DFT results

| Formula | Space group | Case | Theory | Remark | Result | expt. |
|---|---|---|---|---|---|---|
| (10-10) NbMn surface | No. 166 | 3.5 Å film | DFT-PBE | doubtful | DOS within ~0.2 eV of EF 1.319 states/eV per atom | - |
| (100) CoMoGe2 surface | No. 4 | 14.5 Å film | DFT-PBEsol | - | DOS within ~0.2 eV of EF 0.531 states/eV per atom | - |
| (010) Ni2Cu3Al5 surface | No. 8 | 4.0 Å film | DFT (r2SCAN) | - | DOS within ~0.2 eV of EF 0.469 states/eV per atom | - |
| (110) ScHfCu2 surface | No. 123 | 4.5 Å film | DFT (r2SCAN) | - | DOS within ~0.2 eV of EF 1.131 states/eV per atom | - |
| CoB | - | (010) thin film, about 11 Å thick | DFT-PBEsol | - | DOS within ~0.2 eV of EF 0.527 states/eV per atom | - |
| L10 NiFe | P4/mmm | - | DFT-PBE | - | DOS within ~0.2 eV of EF 0.623 states/eV per atom; average Fermi velocity 4.675 10⁵ m/s; spin polarization near EF -29.81 %; max. atomic spin moment ms 2.567 μ_B | NiFe (alloy, Fm-3m): ordered moment = 2.6 μB (for Fe, neutron diffuse scattering) |
| (100) Mn2FeSn surface | No. 40 | 6.3 Å film | RPBE | - | DOS within ~0.2 eV of EF 0.928 states/eV per atom; spin polarization near EF -30.29 %; max. atomic spin moment ms 3.559 μ_B | - |
| YMnAl | P4/nmm | - | DFT (LDA) | - | DOS within ~0.2 eV of EF 0.954 states/eV per atom; spin polarization near EF -40.51 %; max. atomic spin moment ms 2.211 μ_B | - |
| RuNiGe2 | P4/mmm | (110) surface, 6.4 Å film | DFT-PBE | - | DOS within ~0.2 eV of EF 0.694 states/eV per atom | - |
| CsCl-type CoFe | - | - | LDA (VWN) | - | DOS within ~0.2 eV of EF 0.811 states/eV per atom; average Fermi velocity 3.509 10⁵ m/s; spin polarization near EF -59.89 %; max. atomic spin moment ms 2.731 μ_B | ordered moment = 2.9 μB (for Fe, ordered alloy, neutron diffraction and magnetometer) |
| (100) Co2NiSi6 surface | No. 139 | 7.5 Å film | DFT (r2SCAN) | - | DOS within ~0.2 eV of EF 0.527 states/eV per atom | - |
| TiSnS2Se2 | No. 8 | 2D sheet, 2 layers | r2SCAN+rVV10 | - | DOS within ~0.2 eV of EF 0.186 states/eV per atom | - |
| CdI2-type FeI2 | - | 2D sheet, 2 layers | r2SCAN+rVV10 | - | DOS within ~0.2 eV of EF 0.888 states/eV per atom; spin polarization near EF -100 %; max. atomic spin moment ms 3.506 μ_B | - |
| (100) MgCo3O4 surface | No. 12 | 14.3 Å film | DFT-PBEsol | not the ground state; doubtful | DOS within ~0.2 eV of EF 0.754 states/eV per atom; spin polarization near EF -94.12 % | - |
| (10-10) LiCu2Cd surface | No. 194 | 7.3 Å film | DFT-PBE | - | DOS within ~0.2 eV of EF 0.383 states/eV per atom | - |
| CaSi | - | (001) film, about 8 Å thick, with Sr for the outermost Ca | WC | - | DOS within ~0.2 eV of EF 0.482 states/eV per atom | - |